Computed values

PBEsol+DMFT predicts that Mo2CrNbN4 [P-3m1] has a calculated band gap of 0.0 eV.
HSE06 predicts that Pb2SrCaSe4 [P2/m] has a calculated band gap of 2.1 eV.
r2SCAN gives Rb2LaBiS4 [P2/m] (at 2 GPa) a calculated band gap of 2.3 eV.
BEEF-vdW predicts that HfNb2P [Cmcm] (at 15 GPa) has a calculated band gap of 0.0 eV.
r2SCAN gives CsIH6 [R-3m] a calculated band gap of 1.1 eV.
LDA predicts that LaCoSi [P4/nmm] has a calculated band gap of 0.0 eV.
GW (G0W0@PBE) gives NaInS2 [R-3m] a calculated band gap of 2.9 eV. As measured, it has a band gap of 2.3 eV.
PBEsol predicts that NaReF6 [Fm-3m] has a calculated band gap of 0.0 eV.
r2SCAN predicts that IrNiSi [P4/nmm] (at 6 GPa) has a calculated band gap of 0.0 eV.
HSE06 predicts that Mg3Hg2Zn3S8 [P3m1] has a calculated band gap of 2.1 eV.
LDA (VWN) gives CaCrO2 [P4/mmm] (on the lattice of CaCuO2) a calculated band gap of 0.0 eV.
M06 predicts that CuInSeS [P-4] has a calculated band gap of 1.4 eV. Experimentally, CuInSeS (alloy, I-42d) has a band gap of 1.2 eV.